According to r2SCAN+rVV10, the (103) surface of CsAu2Bi2 [I4/mmm] has a surface energy of 0.41 J/m².

At the DFT (r2SCAN) level, CuBeGaTe3 [Cm] shows a shear modulus of 32 GPa and a Young's modulus of 80 GPa.

According to DFT-PBEsol, Y2AuGe [Amm2, #38] has a formation energy of -0.93 eV per atom.

According to DFT (r2SCAN), Sc2ZrCo [Pnma, #62] has a volume of 20.2 Å³ per atom.

At the hybrid DFT (HSE06) level, beta-PbTeO3 shows a computed band gap of 3.73 eV.

According to DFT (r2SCAN), Sn4P3 [R-3m, #166] has a volume of 23.3 Å³ per atom.

At the DFT (r2SCAN) level, Sc2Te [P4/nmm] (remark: the magnetic order is undecided) shows a net magnetic moment of 0.00 μB per atom.

At the full matrix elements in PBEsol, on HSE06's bands level, CdZnSi2As4 [I-4, #82] (carriers: holes) shows a hole mobility from full matrix elements of 370 cm²/(V s).

At the hybrid DFT (HSE06) level, MgGa2Se4 [I-4] shows a computed band gap of 2.91 eV. When it is measured, the band gap is 2.96 eV (defect chalcopyrite-like, tetragonal, powder, 300 K, UV-Vis-NIR diffuse reflectance).

According to DFT (r2SCAN), HfPdSi [Pnma, #62] has a formation energy of -0.98 eV per atom.

At the DFT (r2SCAN) level, BaAg2Ge2 [I4/mmm, #139] shows a volume of 23.0 Å³ per atom. Experimentally, it has a volume of 22.42 Å³/atom (diffraction).

At the DFT (r2SCAN) level, Li2Al2Se3S(110) surface [C2, #5] shows a surface energy of 0.56 J/m².

At the DFT (r2SCAN) level, Ca2Sn [Pnma] shows a formation energy of -0.77 eV per atom.

According to r2SCAN+rVV10, beta-Mo2N has a formation energy of -0.37 eV per atom. Experiment gives it a formation enthalpy of -69.61 kJ/mol (powder, 298 K, combustion calorimetry).

According to DFT (r2SCAN), PdSnS [P213, #198] has a volume of 19.6 Å³ per atom.

According to r2SCAN+rVV10, against HSE06's band edges, a carbon-on-arsenic substitution (C_{As}) in NdAsO4 [I41/amd, #141] (remark: 4f levels left out) has a depth of C's deepest level of 2.76 eV and a C's acceptor level above the valence-band top of 2.76 eV.

According to DFT (r2SCAN), RbDyHgTe3 [Cmcm, #63] (remark: 4f moments left out) has a net magnetic moment of 0.00 μB per atom.

At the derived from a search for surface states (r2SCAN) level, zircon-type YVO4 shows a share of the crystal's semilocal gap that the face keeps of 89 %.

At the hybrid DFT (HSE06) level, Ba3Lu2O6 [I4/mmm, #139] shows a computed band gap of 3.89 eV.

According to derived from HSE06, and from the study of doping limits (r2SCAN, against HSE06's band edges), Zn2TeS [Cm, #8] has a span between the two doping limits of 2.59 eV.

At the hybrid DFT (HSE06) level, ZnBeGe2N4 [Pc, #7] shows a formation energy of -0.45 eV per atom.

According to DFT (r2SCAN), Sr2Zn2In [C2/c, #15] has a formation energy of -0.37 eV per atom.

At the RPBE level, the (10-10) surface of Rb3As [P63/mmc] (remark: relaxed again to a volume 16% larger than its try's) shows an adsorption energy of N by RPBE of 1.62 eV.

According to r2SCAN+U+rVV10, PdV2O6 [P42/mnm] has a shear modulus of 110 GPa and a Young's modulus of 289 GPa.